{"compound": "Mg3Pd2RhY3", "space_group": "P31m, #157", "method": "v2-sregTM", "density of electronic states g(E) within roughly 0.4 eV on either side of the Fermi level [states/eV per atom]": 0.719}
{"compound": "Al16NbNi2Ta4Ti", "space_group": "Fmm2, #42", "method": "SOGGA", "density of electronic states g(E) within roughly 0.4 eV on either side of the Fermi level [states/eV per atom]": 0.496}
{"compound": "FeGeHf", "space_group": "P4/nmm, #129", "method": "LDA", "remark": "doubtful: the average over energy may be far from the value at the Fermi level itself, and can even change the other way", "density of electronic states g(E) within roughly 0.4 eV on either side of the Fermi level [states/eV per atom]": 0.690}
{"compound": "B2CaInO6", "space_group": "R-3, #148", "system": "Ga(In) defect, 1 in 4", "method": "r²SCAN+SOC", "density of electronic states g(E) within roughly 0.4 eV on either side of the Fermi level [states/eV per atom]": 0.463}
{"compound": "S8Zr5", "space_group": "R-3m, #166", "system": "V(S)^{0} defect (3-fold site), 26-atom cell", "method": "GFN1-xTB (tight binding)", "density of electronic states g(E) within roughly 0.4 eV on either side of the Fermi level [states/eV per atom]": 2.195}
{"compound": "MgLa2Al7", "space_group": "P-4m2", "system": "Ga substituting for Al (site 1 of 5), 1 in 28", "method": "optB88-vdW", "density of electronic states g(E) within roughly 0.4 eV on either side of the Fermi level [states/eV per atom]": 0.440}
{"compound": "Ba2Ti5O9", "space_group": "P4/mmm", "system": "neutral O vacancy (site 1 of 4), 32-atom cell", "method": "PBEsol", "density of electronic states g(E) within roughly 0.4 eV on either side of the Fermi level [states/eV per atom]": 0.445}
{"compound": "AuGa4Y2Zn3", "space_group": "C222, #21", "system": "Cd(Ga) defect (site 1 of 3), 1 in 12", "method": "HSE06", "density of electronic states g(E) within roughly 0.4 eV on either side of the Fermi level [states/eV per atom]": 0.284}
{"compound": "Ba2Ga3In5", "space_group": "C222, #21", "method": "HSEsol", "density of electronic states g(E) within roughly 0.4 eV on either side of the Fermi level [states/eV per atom]": 0.225}
{"compound": "TiAl2", "space_group": "I41/amd", "system": "neutral Al vacancy (next to 6 Al and 6 Ti), 24-atom cell", "method": "PBEsol", "density of electronic states g(E) within roughly 0.4 eV on either side of the Fermi level [states/eV per atom]": 0.528}
{"compound": "Ag3AuPt2", "space_group": "P-3m1, #164", "method": "r²SCAN-L", "density of electronic states g(E) within roughly 0.4 eV on either side of the Fermi level [states/eV per atom]": 0.381}
{"compound": "Au3SnSr2Zn4", "space_group": "P-4m2, #115", "system": "V(Au)^{0} defect (4-fold site), 30-atom cell", "method": "r2SCAN", "density of electronic states g(E) within roughly 0.4 eV on either side of the Fermi level [states/eV per atom]": 0.412}
{"compound": "Nb3Si2", "space_group": "P4/mbm, #127", "system": "Sr(Nb) defect (6-fold site), 1 in 18", "method": "r2SCAN", "density of electronic states g(E) within roughly 0.4 eV on either side of the Fermi level [states/eV per atom]": 0.489}
{"compound": "AlIrV6", "space_group": "Pm-3, #200", "system": "Ag(Ir) defect, 1 in 4", "method": "HSE06", "density of electronic states g(E) within roughly 0.4 eV on either side of the Fermi level [states/eV per atom]": 0.701}
{"compound": "AlCo2Hf", "space_group": "Fm-3m, #225", "method": "r2SCAN", "density of electronic states g(E) within roughly 0.4 eV on either side of the Fermi level [states/eV per atom]": 0.360, "spin polarisation near the Fermi level [%]": 72.16, "largest atomic spin magnetic moment [μB]": 0.769}
{"compound": "SrMg3Ag2", "space_group": "P6/mmm", "method": "r²SCAN+SOC", "density of electronic states g(E) within roughly 0.4 eV on either side of the Fermi level [states/eV per atom]": 0.487}
{"compound": "In2YZn", "space_group": "P4/mmm, #123", "method": "SG4", "density of electronic states g(E) within roughly 0.4 eV on either side of the Fermi level [states/eV per atom]": 0.377}
{"compound": "D022 Al3Ti", "system": "As(Al) defect (site 1 of 2), 1 in 27", "method": "mBEEF", "density of electronic states g(E) within roughly 0.4 eV on either side of the Fermi level [states/eV per atom]": 0.371}
{"compound": "AgGa7", "space_group": "Fm-3m, #225", "system": "Si(Ga) defect (next to 12 Ga), 1 in 28", "method": "PBEsol", "remark": "doubtful", "density of electronic states g(E) within roughly 0.4 eV on either side of the Fermi level [states/eV per atom]": 0.400}
{"compound": "AgNiSc2", "space_group": "P4/mmm, #123", "system": "Ag(Sc)^{0} defect, 32-atom cell", "method": "r2SCAN", "density of electronic states g(E) within roughly 0.4 eV on either side of the Fermi level [states/eV per atom]": 0.677}
{"compound": "CaYPt2", "space_group": "P4/mmm", "system": "neutral Y-on-Pt antisite, 32-atom cell", "method": "HSE06", "density of electronic states g(E) within roughly 0.4 eV on either side of the Fermi level [states/eV per atom]": 0.415}
{"compound": "Ag2Ba", "space_group": "Cmmm, #65", "system": "Li(Ag) defect, 1 in 16", "method": "HSE12", "remark": "doubtful", "density of electronic states g(E) within roughly 0.4 eV on either side of the Fermi level [states/eV per atom]": 0.336}
{"compound": "Fe3Ge", "space_group": "Fm-3m, #225", "method": "TM", "density of electronic states g(E) within roughly 0.4 eV on either side of the Fermi level [states/eV per atom]": 0.832, "spin polarisation near the Fermi level [%]": -7.13, "largest atomic spin magnetic moment [μB]": 2.507, "expt.": "Fe3Ge (Pm-3m): ordered moment = 2.2 μB (for Fe, by magnetisation measurements)"}
{"compound": "Al5Co2", "space_group": "P63/mmc, #194", "system": "Pt(Co) defect (12-fold site), 1 in 8", "method": "r2SCAN", "density of electronic states g(E) within roughly 0.4 eV on either side of the Fermi level [states/eV per atom]": 0.253}
{"compound": "AuCoIr2La6", "space_group": "R3, #146", "system": "Pd(Au) defect, 1 in 4", "method": "HSE06", "density of electronic states g(E) within roughly 0.4 eV on either side of the Fermi level [states/eV per atom]": 0.604}
{"compound": "CO3Zr8", "space_group": "C2/m, #12", "system": "V(Zr)^{0} defect (site 2 of 3), 36-atom cell", "method": "r2SCAN", "density of electronic states g(E) within roughly 0.4 eV on either side of the Fermi level [states/eV per atom]": 0.589}
{"compound": "AlAsIn5N5", "space_group": "P1, #1", "system": "Cd(In) defect (site 3 of 5), 1 in 10", "method": "LDA", "density of electronic states g(E) within roughly 0.4 eV on either side of the Fermi level [states/eV per atom]": 0.067}
{"compound": "CoCu", "space_group": "R-3m, #166", "system": "Au(Cu) defect (next to 3 Co and 9 Cu), 25% Au", "method": "r²SCAN+rVV10", "density of electronic states g(E) within roughly 0.4 eV on either side of the Fermi level [states/eV per atom]": 0.597, "spin polarisation near the Fermi level [%]": -54.96, "total magnetic moment per cell [μB]": 7.426, "largest atomic spin magnetic moment [μB]": 1.994}
{"compound": "HfSe3Te3Zr2", "space_group": "Cm, #8", "method": "r²SCAN+D3(BJ)", "density of electronic states g(E) within roughly 0.4 eV on either side of the Fermi level [states/eV per atom]": 0.190}
{"compound": "hcp Ag", "space_group": "P63/mmc", "system": "Mo substituting for Ag, 1 in 36", "method": "LDA", "density of electronic states g(E) within roughly 0.4 eV on either side of the Fermi level [states/eV per atom]": 0.370, "spin polarisation near the Fermi level [%]": -2.22, "total magnetic moment per cell [μB]": 2.077, "largest atomic spin magnetic moment [μB]": 1.922}
{"compound": "La2PtSe", "space_group": "R-3m, #166", "system": "Cl(Se) defect, 1 in 7", "method": "OFR2", "density of electronic states g(E) within roughly 0.4 eV on either side of the Fermi level [states/eV per atom]": 0.745}
{"compound": "NpSb4Y3", "space_group": "Pm-3m, #221", "method": "PBEsol+SOC", "density of electronic states g(E) within roughly 0.4 eV on either side of the Fermi level [states/eV per atom]": 0.867, "largest atomic spin magnetic moment [μB]": 3.337, "largest orbital moment magnitude on any atom [μB]": 4.117, "formation energy referenced to the Fm-3m phases of NpSb and YSb [meV atom⁻¹]": 4.652}